Computed values

HSE06 gives MnCu4In (F-43m) (+3% uniaxial strain along [110]) (remark: without LO-TO splitting) a highest Γ-point phonon frequency of 296 cm-1. PBEsol predicts that LiAsF₆ (R3̄) (remark: without LO-TO splitting) has a highest Γ-point phonon frequency of 665 cm-1. Measurements on LiAsF6 (R-3) find a highest zone-centre phonon of 712 cm⁻¹ (powder, infrared absorption). MACE-MPA-0 (machine-learned potential) predicts that Ir₄P₄Te₃S (R3) (ε_biax = +3% in the (0001) plane, all other strains zero) (remark: without LO-TO splitting) has a highest Γ-point phonon frequency of 343 cm-1. PBEsol predicts that La2Pt (I4/mcm) (remark: without LO-TO splitting) has a highest Γ-point phonon frequency of 125 cm-1. PBEsol gives delafossite CuGaO₂ (R3̄m) (+0.5% (101̄0) biaxial strain) (remark: without LO-TO splitting) a highest Γ-point phonon frequency of 695 cm-1. Experiment gives unstrained CuGaO2 (rhombohedral delafossite, R-3m) a highest zone-centre phonon of 729 cm⁻¹ (Raman spectroscopy). SOGGA gives Ra2LaSbO6 (R-3) (on the lattice of Ra2LaBiO6) (remark: without LO-TO splitting) a highest Γ-point phonon frequency of 665 cm-1. PBEsol predicts that Rb₂TaSI₅ (I4mm) (lattice parameters set to Rb₂TaSBr₅ values) (remark: without LO-TO splitting) has a highest Γ-point phonon frequency of 472 cm-1. r²SCAN+D3(BJ) predicts that Cl₃F (Cmc2₁) (remark: without LO-TO splitting) has a highest Γ-point phonon frequency of 584 cm-1. HSE12s predicts that CaSc₂Ni₃ (P4/mmm) (remark: without LO-TO splitting) has a highest Γ-point phonon frequency of 248 cm-1. HSE12 predicts that Ti₃AlB (Pm3̄m) (remark: without LO-TO splitting) has a highest Γ-point phonon frequency of 750 cm-1. r2SCAN gives SrScCuTe₃ (Cmcm) (remark: without LO-TO splitting) a highest Γ-point phonon frequency of 221 cm-1. r2SCAN gives BaHfBi2 (R-3m) (+1% biaxial strain in the (0001) plane) (remark: without LO-TO splitting) a highest Γ-point phonon frequency of 122 cm-1.